Computed values

Q: What does PBEsol+SOC give for tetragonal Nb2MnFeIr2Al2 (space group P-4m2, no. 115)?
A: The magnetic moment per atom is 0.11 Bohr magnetons per atom.

Q: What does r2SCAN give for tetragonal CrAu4 (space group I4/m, no. 87)?
A: The magnetic moment per atom is 0.80 Bohr magnetons per atom.

Q: What does HISS give for HfFe2Al (space group Fm-3m) (+2% uniaxial strain along [110], other dimensions held)?
A: The magnetic moment per atom is 0.25 Bohr magnetons per atom.

Experiment gives FeCo2Ga (Fm-3m) a saturation moment per atom of 1.26 μB.
Task: estimate the PBEsol result for full-Heusler FeCo2Ga.
Answer: magnetic moment per atom 1.25 Bohr magnetons per atom

Q: What does HSE06 give for tetragonal CdCuO2 (space group I-42d, no. 122)?
A: The magnetic moment per atom is 0.25 Bohr magnetons per atom.

Q: What does OFR2 give for tetragonal Ca3Fe2O5Br2 (space group I4/mmm, no. 139)?
A: The magnetic moment per atom is 0.66 Bohr magnetons per atom.

Q: What does LDA give for cubic La2FeScSe6 (space group Fm-3m, no. 225) (at 1 GPa)?
A: The magnetic moment per atom is 0.09 Bohr magnetons per atom.

Task: estimate the PBEsol result for tetragonal FeCoPd6 (space group P4/mmm, no. 123) (-2.25% biaxial strain in the (001) plane, other dimensions held).
Answer: magnetic moment per atom 0.88 Bohr magnetons per atom